{"formula": "Y2GeCl2", "sg": "R-3m", "xc": "HSE06", "calculated bandgap energy [eV]": 0.49}
{"formula": "Ca2NaP", "sg": "R-3m", "xc": "HSE06", "calculated bandgap energy [eV]": 0.00}
{"formula": "Al3Ba2Si", "sg": "Pmm2", "xc": "r2SCAN", "calculated bandgap energy [eV]": 0.00}
{"formula": "FeLiF4", "sg": "P2/c", "xc": "r2SCAN+U", "calculated bandgap energy [eV]": 4.02}
{"formula": "ThLiSi", "sg": "I4/mmm", "case": "nonmagnetic calculation", "xc": "r2SCAN", "calculated bandgap energy [eV]": 0.00}
{"formula": "GeSi2O6", "sg": "C2", "xc": "HSE06", "calculated bandgap energy [eV]": 6.44}
{"formula": "HgTl2Se4", "sg": "Cmc21", "xc": "r2SCAN+rVV10", "calculated bandgap energy [eV]": 0.35}
{"formula": "BiAcRa2O6", "sg": "I4/m", "xc": "HSE06", "calculated bandgap energy [eV]": 3.38}
{"formula": "Sr5BaO6", "sg": "Cmmm", "case": "start: r²SCAN", "xc": "GW (G0W0@r2SCAN)", "calculated bandgap energy [eV]": 4.66}
{"formula": "AgLi2F5", "sg": "C2/c", "xc": "r2SCAN+rVV10", "calculated bandgap energy [eV]": 0.70}
{"formula": "PdSrS2", "sg": "Cmcm", "xc": "r2SCAN+rVV10", "calculated bandgap energy [eV]": 0.43}
{"formula": "EuTa2O6", "sg": "Pnma", "xc": "r2SCAN", "calculated bandgap energy [eV]": 0.12}
{"formula": "Y2O2Se", "sg": "I4/mmm", "xc": "r2SCANh", "calculated bandgap energy [eV]": 3.17}
{"formula": "MoNbH2", "sg": "Pmna", "case": "nonmagnetic calculation", "xc": "r2SCAN", "calculated bandgap energy [eV]": 0.00}
{"formula": "U2NiP", "sg": "Pnma", "xc": "r2SCAN", "calculated bandgap energy [eV]": 0.00}
{"formula": "ThOF2", "sg": "P63/mmc", "xc": "HSE06", "calculated bandgap energy [eV]": 7.16}
{"formula": "WTaHfB6", "sg": "P-6m2", "xc": "r2SCAN", "calculated bandgap energy [eV]": 0.00}
{"formula": "PbS", "sg": "Pnma", "xc": "r2SCAN+rVV10", "calculated bandgap energy [eV]": 1.11, "observed": "PbS (phase not stated): band gap = 0.41 eV (bulk value)"}
{"formula": "MoBa2O4", "sg": "I4/mmm", "xc": "r2SCAN", "calculated bandgap energy [eV]": 0.00}
{"formula": "AlScLa2O6", "sg": "P21/c", "xc": "r2SCAN", "calculated bandgap energy [eV]": 4.83}
{"formula": "CsMgI3", "sg": "Pm-3m", "xc": "HSE06", "calculated bandgap energy [eV]": 2.16, "observed": "CsMgI3 (CsNiCl3 type, P63/mmc): band gap = 4.8 eV (approximate value)"}
{"formula": "Cu4CaSrS4", "sg": "P2/m", "xc": "DD-r2SCANH with spin-orbit coupling", "calculated bandgap energy [eV]": 2.45}
{"formula": "Y7Rh5Te8", "sg": "Amm2", "xc": "HSE06", "calculated bandgap energy [eV]": 0.76}
{"formula": "Sn2Ir2Ce", "sg": "P4/nmm", "xc": "r2SCAN", "calculated bandgap energy [eV]": 0.00}
{"formula": "CaNaSb", "sg": "F-43m", "xc": "DD-r2SCANH with spin-orbit coupling", "calculated bandgap energy [eV]": 2.52}
{"formula": "TaMg2N3", "sg": "Cmc21", "xc": "HSE06", "calculated bandgap energy [eV]": 4.17}
{"formula": "LaLiS2", "sg": "R-3m", "xc": "DD-r2SCANH with spin-orbit coupling", "calculated bandgap energy [eV]": 3.50}
{"formula": "double perovskite NbYSr2O6", "xc": "an optimally tuned hybrid with spin-orbit coupling", "calculated bandgap energy [eV]": 5.56, "observed": "band gap = 3.9 eV (powder, diffuse reflectance)"}
{"formula": "BeB2", "sg": "F-43m", "xc": "HSE06", "calculated bandgap energy [eV]": 1.50}
{"formula": "In2CaS4", "sg": "R-3m", "xc": "DD-r2SCANH with spin-orbit coupling", "calculated bandgap energy [eV]": 2.13, "observed": "In2CaS4 (Fd-3m): band gap = 1.98 eV"}
{"formula": "β-BiAsO4", "xc": "HSE06", "calculated bandgap energy [eV]": 4.42}
{"formula": "Ba2LaNbO6", "sg": "C2/m", "xc": "HSE06", "calculated bandgap energy [eV]": 4.58}